NdPb5Sb4 in R-3m, No. 166; r²SCAN+rVV10; density: 8.48 g/cc; formation energy with respect to competing phases: 104 meV atom⁻¹; electronic density of states at the Fermi level N(EF): 0.38 per eV per atom
Li2O3(O2) in Cm, No. 8; DFT (r2SCAN); density: 2.28 g/cc; formation energy with respect to competing phases: 107 meV atom⁻¹; cohesive energy: 3.26 eV per atom; electronic density of states at the Fermi level N(EF): 0.20 per eV per atom
K2Mg(CO3)2 in R-3m; PBE0; heat of formation: -1.97 eV per atom
SnF2 in C2/c; HSE06+D3; volume: 17.4 A^3/atom [measured: SnF2 (P212121): volume 18.11 Å³/atom (diffraction)]
Li2MnOSe in P42/mmc, No. 131; a test of r²SCAN's magnetic order (no splitting calculated); mean AM spin splitting at the HSE06 level: 0.000 eV
BeHPO4·5H2O in P1, No. 1; r²SCAN+rVV10; heat of formation: -1.46 eV per atom
Eu2Ir2Sn in Cmmm; DFT (r2SCAN); volume: 24.4 A^3/atom
TmNiSi in Pnma, No. 62; DFT (PBE) (remark: 4f moments left out); magnetization M: 0.00 μ_B/atom